r2SCAN predicts that a neutral Li vacancy in CsLiBr2 (P4/nmm) (32-atom cell, from the pure elements) (remark: doubtful: it includes the strain energy of another functional's geometry) has a formation energy E_f of 4.27 eV.
rev-vdW-DF2 predicts that the (1 0 0) surface of MoPt2-type Ni2V (7.5 Å film) has a work function Φ of 4.69 eV.
LDA predicts that ordered GeS0.75Se1.25 (C2, no. 5) has a computed electronic band gap of 1.69 eV.
Experimentally, BMn (Pnma) has a band gap of 0 eV (a metal, no gap). r2SCAN gives FeB-type BMn a computed electronic band gap of 0.00 eV.
MACE-MPA-0+D3(BJ) (machine-learned potential) predicts that the (100) surface of In5P2As2Sb (I-4m2) (8.6 Å film) has an E_surf of 0.65 J/m2.
PBEsol predicts that Ga substituting for C in CaZnC2O6 (R-3) (1 in 8) has a computed maximum gap around the Fermi energy of 3.634 eV and a computed E_LUMO − E_HOMO of 0.000 eV.
In experiments on Li3PO4 (Pnma), the optical gap is 8.16 eV (single crystal, 293 K, optical absorption edge at K = 100 cm-1). WC predicts that beta-Li3PO4 (Pmn21) has a computed maximum gap around the Fermi energy of 5.746 eV and a computed E_LUMO − E_HOMO of 5.746 eV.
revPBE predicts that the (1 1 1) surface of cuprite Cu2O (7.3 Å film) (remark: doubtful: it includes the strain energy of another functional's geometry) has an E_surf of 0.52 J/m2.
HSE06@PBE gives a (001) film of KF (about 14 Å thick, with Ag for the outermost K) a computed electronic band gap of 3.60 eV.
In the lab, bulk AsSb (R3m) shows a band gap of 0 eV (metallic, no gap). AM05 gives the (11-20) surface of AsSb (R3m, no. 160) (10.1 Å film) a computed electronic band gap of 0.22 eV.
PW91 predicts that In2AlP3 (I-4m2) (remark: doubtful: it includes the strain energy of another functional's geometry) has a formation energy of -0.36 eV atom⁻¹.
PBE predicts that the (1 0 0) surface of GeNbNi2 (Pmmn, no. 59) (4.0 Å film) has an E_surf of 1.76 J/m2.
PBE gives Ca replacing Li in ordered Na0.5Li0.5C (Imm2, no. 44) (1 in 8) a substitution energy E_sub of 0.54 eV.
LDA gives a neutral In vacancy in In2SbAs (P-4m2) (32-atom cell) a computed E_LUMO − E_HOMO of 0.000 eV.
PBE predicts that the (10-10) surface of C3Hf2Zr (P-3m1, no. 164) (11.4 Å film) has a work function Φ of 3.82 eV.
Experimentally, Cd0.75Hg0.25Te (alloy, F-43m) has an optical gap of 1.15 eV (film, electrodeposited as x = 0.72, annealed at 300 C with Hg loss, optical absorption). LDA gives Cd3HgTe4 (Pm-3m) a computed electronic band gap of 0.00 eV.
HSE06@PBE gives BiNaSe2 (Fd-3m, no. 227) a computed minimum direct energy gap of 2.102 eV.
When AsGa (phase not stated) is measured, the ionisation energy is 5.47 eV (photothreshold). LDA predicts that the (10-10) surface of WZ AsGa (10.3 Å film) has an E_vac − E_VBM of 5.09 eV.
PBE+D3(BJ) predicts that the (0001) surface of hexagonal Na3P (P63/mmc, no. 194) (17.7 Å film) (remark: doubtful: it includes the strain energy of another functional's geometry) has an E_surf of 0.52 J/m2.
LDA predicts that HfTaB2 (P4/mmm) has a density of states N(E) averaged over approximately EF ± 0.2 eV of 0.317 states/eV per atom and a mean Fermi speed of 7.724 10⁵ m/s.
MACE-MPA-0 (machine-learned potential) predicts that NiPd2Pt5Si8 (Pm, no. 6) has a bulk modulus B of 171 GPa.
SCAN gives a 2D form of ordered W0.5Mo0.5Te2 (C2/m, no. 12) (1 layer) an E_vac − E_VBM of 4.87 eV.
LDA predicts that a neutral O interstitial defect in HgIn (R-3m, no. 166) (32-atom cell, Hg-rich) (remark: doubtful: it includes the strain energy of another functional's geometry) has a formation energy E_f of -2.29 eV.
r2SCAN gives HfNb2O12Sr4Ti (I4/mmm, no. 139) a density of states N(E) averaged over approximately EF ± 0.4 eV of 0.205 states/eV per atom.